DFT results

formula & symmetry & experimental value & method & remark & atomic volume [Å^3/atom] \\
\hline
delta-NaAsSe$_{2}$ & - & volume = 26.13 Å³/atom (diffraction) & HSEsol & - & 26.0 \\
spinel Fe$_{2}$MnO$_{4}$ & - & volume = 10.96 Å³/atom (diffraction) & optB86b-vdW & - & 10.5 \\
Lu$_{7}$CsSe$_{11}$ & No. 64 & volume = 28.19 Å³/atom (293 K, diffraction) & rVV10 & - & 29.1 \\
olivine-type Al$_{2}$BeO$_{4}$ & - & volume = 8.16 Å³/atom (diffraction) & DFT (r2SCAN) & - & 8.1 \\
Sn4As3 & R-3m & volume = 24.76 Å³/atom (diffraction) & PBE+D3 & - & 24.9 \\
hcp Cd & - & volume = 21.59 Å³/atom (diffraction) & vdW-DF-cx & - & 21.1 \\
NbIr & P4/mmm & volume = 15.68 Å³/atom (diffraction) & BEEF-vdW & - & 16.2 \\
GdFe3(BO3)4 & R32 & volume = 9.87 Å³/atom (297 K, diffraction) & PBE+D3 & D3 may have made this false & 10.2 \\
Cs$_{4}$GeP$_{4}$Se$_{12}$ & No. 29 & volume = 32.01 Å³/atom (293 K, diffraction) & r²SCAN+D3 & - & 32.0 \\
rhombohedral Bi & R-3m & volume = 34.99 Å³/atom (4 K, diffraction) & revPBE+D3 & - & 33.8 \\
W$_{3}$Eu$_{2}$O$_{12}$ & No. 15 & volume = 13.89 Å³/atom (diffraction) & PBE+D3 & D3 may have made this false & 14.3 \\
ThOS & No. 129 & volume = 17.62 Å³/atom (100 K, diffraction) & r²SCAN+D4 & - & 17.7 \\
SrBi2Nb2O9 & Cmc21 & volume = 13.53 Å³/atom (diffraction) & vdW-DF-cx & - & 13.6 \\
Cu$_{2}$BaGeS$_{4}$ & No. 152 & Cu2BaGeS4 (P31): volume = 21.65 Å³/atom (diffraction) & hybrid DFT (HSE06) & - & 21.9 \\
AuCl$_{3}$ & No. 14 & volume = 26.81 Å³/atom (diffraction) & PET-OMATPES (a learned potential that was trained on r²SCAN), at its own relaxed structure and not DFT's & - & 27.6 \\
hawleyite (CdS) & - & volume = 24.81 Å³/atom (diffraction) & DFT (PBE) & - & 26.0 \\
double perovskite BiNaCs$_{2}$Cl$_{6}$ & - & volume = 31.87 Å³/atom (298 K, diffraction) & PBE+D3 & - & 32.1 \\
MnPb$_{2}$O$_{4}$ & No. 114 & volume = 14.98 Å³/atom (diffraction) & revPBE+D3 & - & 15.2 \\
GdNO$_{5}$H$_{2}$ & No. 4 & volume = 10.11 Å³/atom (296 K, diffraction) & DFT (PBE) & - & 10.7 \\
Tl2Hg3S4 & C2/c & volume = 25.07 Å³/atom (293 K, diffraction) & optB88-vdW & - & 26.9 \\
Fe$_{12}$BaO$_{19}$ & No. 194 & volume = 10.75 Å³/atom (diffraction) & r²SCAN+D4 & - & 10.7 \\
orthorhombic ZnCs2Ge3Se8 & P212121 & volume = 30.14 Å³/atom (293 K, diffraction) & vdW-DF3-opt2 & - & 29.6 \\
MgCa$_{2}$Si$_{2}$O$_{7}$ & No. 113 & volume = 12.82 Å³/atom (348 K, diffraction) & LAK & - & 12.8 \\
Bi$_{2}$Mg$_{2}$Ca & No. 164 & volume = 29.57 Å³/atom (173 K, diffraction) & r²SCAN-L & - & 29.9 \\
trigonal ZrLi$_{2}$F$_{6}$ & - & volume = 11.09 Å³/atom (diffraction) & r²SCANh & - & 10.9 \\
gray Se & - & volume = 27.10 Å³/atom (diffraction) & revPBE & it relaxed far from the starting structure & 63.6 \\
FeTe$_{2}$O$_{5}$Br & No. 14 & volume = 16.67 Å³/atom (291 K, diffraction) & DFT (PBEsol) & - & 16.4 \\
Ba$_{4}$NaSb$_{3}$O$_{12}$ & No. 229 & volume = 14.18 Å³/atom (298 K, diffraction) & DFT (LDA) & - & 13.7 \\
InNaTe$_{2}$ & No. 140 & volume = 31.53 Å³/atom (diffraction) & hybrid DFT (HSE06) & - & 31.5 \\
NaB$_{3}$O$_{5}$ & No. 14 & volume = 11.12 Å³/atom (diffraction) & revPBE+D3 & - & 11.3 \\
La$_{3}$Si$_{2}$ & No. 127 & - & PET-OMat (a learned potential that was trained on PBE), at its own relaxed structure and not DFT's & - & 28.0 \\
zinc blende HgTe & - & volume = 33.70 Å³/atom (diffraction) & HSE06+D3 & - & 33.5 \\